Calculations on Sc3NiAl3Sn2 (space group P-62m) with r2SCAN yield a ΔE_f of -0.6 eV atom⁻¹.
Calculations on RaTi(BO3)2 (space group R-3m) with r2SCAN yield a ΔE_f of -3.0 eV atom⁻¹.
With r2SCAN, we obtain for C15 Ir2Ho an interband contribution to ε_2 at 3 eV of 15 and an interband contribution to ε_2 at 5 eV of 6.3.
Calculations on NiO2F (space group P-1, no. 2) with r²SCAN+U+rVV10 yield a ΔE_f of -1.0 eV atom⁻¹.
With HSE06, we obtain for NiTlAtO6 (space group P312, no. 149) a magnitude of the largest Ni magnetic moment within atomic spheres of 1.70 μB.
With r2SCAN, we obtain for Pt6Sr2SbAs (space group Pmmn, no. 59) a ΔE_f of -0.8 eV atom⁻¹.
Calculations on Pt7ScLa2P3 (space group I-4m2, no. 119) with r2SCAN yield a La 5d projected DOS at the Fermi level (states/eV per La atom) of 0.38, a La 4f projected DOS at the Fermi level (states/eV per La atom) of 0.049, a Sc 3d projected DOS at the Fermi level (states/eV per Sc atom) of 0.17, a Pt 5d projected DOS at the Fermi level (states/eV per Pt atom) of 0.28 and a P 3p projected DOS at the Fermi level (states/eV per P atom) of 0.25.
Calculations on PaGaRbBr6 (space group P-31c, no. 163) with r²SCAN+rVV10 shifted to the HSE06 gap yield a n_⊥c (λ = 589 nm) of 1.81 and a c-axis refractive index at 589 nm of 1.75.
With r²SCAN+rVV10, we obtain for SnInAgSe4 (space group I-4, no. 82) a ratio of bulk modulus to shear modulus of 2.15, a v_l of 3.08 km/s, a shear wave velocity of 1.65 km/s, a mean acoustic wave velocity of 1.85 km/s, a Debye temperature of 181 K and a minimum lattice thermal conductivity of 0.39 W m⁻¹ K⁻¹.
Calculations on Ba2LuCmO6 (space group Fm-3m, no. 225) with r2SCAN yield a ΔE_f of -3.1 eV atom⁻¹.
With r²SCAN+rVV10, we obtain for C14H11GdN2O11 (space group P-1, no. 2) an electron effective mass m* of 6.80 m_e.
Calculations on HfSeS (space group P3m1) with HSE06 yield a computed E_g (direct) of 2.45 eV, a computed E_g^SOC of 1.28 eV and a computed direct gap E_g,dir with spin-orbit coupling included of 2.25 eV.
Calculations on NbBr5 (space group P-1, no. 2) with r²SCAN+rVV10 yield a 4d-projected electron count per Nb site in the occupied bands of 3.6, a 4p-projected electron count per Br site in the occupied bands of 5.2 and a DOS-weighted average of E − E_VBM over occupied Br 4p states of -1.81 eV.
With r2SCAN, we obtain for Ti2TaFe3 (space group P4/mmm) a magnetization M of 0.0 μ_B/atom.
Calculations on InY5 (space group Cmmm, no. 65) with r2SCAN yield a ρλ along the worst axis of 39.0 ×10⁻¹⁶ Ω m².
With r²SCAN+U, we obtain for VScAc2O6 (space group P21/c, no. 14) a m* of holes at 4° from the normal to (001) of 12 m_e, an effective mass of holes at 4° to the a-axis of 17 m_e and an effective hole mass parallel to b of 20 m_e.
With r²SCAN+rVV10, we obtain for SrFrSb (space group P4/nmm, no. 129) a m_h (∥ ab) of 2.3 m_e and a hole effective mass along the c axis of 0.62 m_e.
Calculations on C6H8N2NiO4S (space group Cmcm, no. 63) with r²SCAN+rVV10 yield a theoretical density of 2.34 g cm⁻³.
With r2SCAN, we obtain for Ga2Ni3Hf (space group P63/mmc, no. 194) a B_0 of 174 GPa.
With r2SCAN, we obtain for the 119Sn Mössbauer spectrum of Ti2Ir2Sn (space group P4/mbm) a chemical isomer shift of tin relative to SnO2 or CaSnO3 of 1.64 mm/s, a Mössbauer quadrupole splitting of tin of -0.41 mm/s, an EFG V_zz (Sn) of 4.98 ×10²¹ V/m² and a tin electric field gradient (EFG) asymmetry parameter of 0.00.
With r2SCAN, we obtain for Tc2NiLiO8 (space group P-3m1, no. 164) a mean atomic spin moment of nickel including its induced spin density of 1 μB.
Calculations on Rh2Ca3H12 (space group P-3m1, no. 164) with r²SCAN shifted to the HSE06 gap yield a n_⊥c (λ = 589 nm) of 2.20 and a c-axis refractive index at 589 nm of 2.24.
With r2SCAN, we obtain for In3Nb13 (space group Amm2, no. 38) a rigidity modulus of 42.0 GPa, a Young modulus of 116 GPa, a Poisson's coefficient ν of 0.38, a theoretical density of 8.62 g cm⁻³, a bulk modulus of elasticity of 156 GPa and an A^U of 0.06.
Calculations on Cu3TeS (space group P21/m) with r²SCAN+rVV10 yield an interband contribution to ε_2 at 0.5 eV of 33, an interband contribution to ε_2 at 0.75 eV of 20, an interband contribution to ε_2 at 1 eV of 8.5, an interband contribution to ε_2 at 1.25 eV of 4.5, an interband contribution to ε_2 at 1.5 eV of 3.8 and an interband contribution to ε_2 at 2 eV of 2.3.
Experimentally, CeBaO3 (Pnma) has a formation enthalpy of -1690 kJ/mol (298.15 K, solution calorimetry in HCl + KI). With r2SCAN, we obtain for cubic perovskite CeBaO3 a ΔE_f of -3.4 eV atom⁻¹.
Calculations on C12H16O3 (space group P-1, no. 2) with r²SCAN+rVV10 yield a 2p-projected electron count per C site in the occupied bands of 2.8, a DOS-weighted average of E − E_VBM over occupied C 2p states of -4.74 eV, a 1s-projected electron count per H site in the occupied bands of 0.7, a DOS-weighted average of E − E_VBM over occupied H 1s states of -5.14 eV, a 2p-projected electron count per O site in the occupied bands of 4.6 and a DOS-weighted average of E − E_VBM over occupied O 2p states of -4.71 eV.
Calculations on C16H17NO3 (space group P-1, no. 2) with r²SCAN+rVV10 yield a ΔE_f of -0.2 eV atom⁻¹.
Calculations on YAcFe2O6 (space group Cm) with r²SCAN+U yield an EFG V_zz (Y) of -4.95 ×10²¹ V/m², an yttrium electric field gradient (EFG) asymmetry parameter of 0.78, an EFG V_zz (Fe) of -1.31 ×10²¹ V/m², an iron electric field gradient (EFG) asymmetry parameter of 0.29, an EFG V_zz (Ac) of -30.4 ×10²¹ V/m² and an actinium electric field gradient (EFG) asymmetry parameter of 0.51.
With r2SCAN, we obtain for YReB4 (space group Pbam) an average interband ε₂ between 800 and 2500 nm of 20.
With r²SCAN + SOC, we obtain for KCd2Cl5 (space group Cmcm) a valence-band spin splitting of 0.00 meV, a VB spin-splitting coefficient α of 0.00 eV Å, a SOC-induced conduction-band spin splitting of 0.00 meV and a k-linear conduction-band spin-splitting coefficient of 0.00 eV Å.
With r²SCAN+rVV10, we obtain for In3BiSe (space group P21/m) a 5s-projected electron count per In site in the occupied bands of 1.3, a band center ε_5s − E_F of occupied In states of -4.96 eV, a 5p-projected electron count per In site in the occupied bands of 1.6, a 6s-projected electron count per Bi site in the occupied bands of 1.7, a band center ε_6s − E_F of occupied Bi states of -10.86 eV and a 6p-projected electron count per Bi site in the occupied bands of 3.2.
Calculations on Y6IrZn5 (space group Cmmm) with r2SCAN yield a ρλ along the worst axis of 23.8 ×10⁻¹⁶ Ω m².